DFT results

In2Ga3P2As3 (R3m) / HSE06 / conduction-band effective mass: 0.06 m₀
Au1 Cu4 Hf1 (F4̄3m), (001) plane strained biaxially by +1% / PET-OMat-S (machine-learned potential) (remark: without LO-TO splitting) / highest Γ-point phonon frequency: 327 cm^-1
C1 La2 Ru1 (Immm) / mBEEF / DOS near EF (about ±0.2 eV): 0.767 states/eV per atom / mean carrier speed at the Fermi energy: 3.969 10⁵ m/s
Ag2 Ge1 S4 Zn1 (Pc) / r²SCAN / harmonic mean of the directional hole effective masses: 0.524 m₀
La1 Na1 Se2 (R3̄m) / WC / harmonic mean of the directional hole effective masses: 1.149 m₀
In3SbS3 (Cm) / HSE06 / calculated direct gap Eg,dir: 0.724 eV
Cl1 Hf1 S2 Tl1 (P2₁/m), uniaxially strained by +3% along [010] / evGW@r²SCAN / calculated direct gap Eg,dir: 3.087 eV
C1 Cd1 N2 (R3̄m), uniaxially strained by -1.5% along [112̄0] / mTASK / calculated E_gap: 3.54 eV
chalcopyrite ZnSnAs₂ / HSE06 / calculated E_gap: 0.67 eV [measured: band gap 0.7 eV (polycrystal, thermal gap from Arrhenius slope of high-temperature conductivity)]
Ti5MoCN5 (P3m1) / SevenNet-0 (machine-learned potential) / lowest optical-branch frequency at the BZ center (negative for an imaginary mode): 67.09 cm^-1
AlB3N4 (P-43m), +3% uniaxial strain along [111], other dimensions held / r²SCAN / average nearest-neighbor distance: 1.642 Å / min. N–1NN distance: 1.620 Å / maximum distance from N to its first-shell neighbors: 1.804 Å
Cu1 Ir2 Y2 (Immm) / PET-OMat-S (machine-learned potential) / lowest optical-branch frequency at the BZ center (negative for an imaginary mode): 90.27 cm^-1
4H-Ag (P63/mmc), -2% biaxial strain in the (0001) plane / HSE06 / calculated E_gap: 0.00 eV [measured: unstrained Ag (Fm-3m): band gap 0 eV (a metal, no gap)]
As2 Ca1 Si1 (I4̄2d) / AM05 / formation energy: -0.55 eV/atom
As1 Ga3 N1 P1 (Imm2) / PBEsol / Debye temperature from elastic constants: 410.1 K
ordered Mg₀.₂₅Zn₀.₇₅Se₀.₇₅Te₀.₂₅ (P3m1), (112̄0) plane strained biaxially by -1% / PBEsol / lowest optical-branch frequency at the BZ center (negative for an imaginary mode): 36.25 cm^-1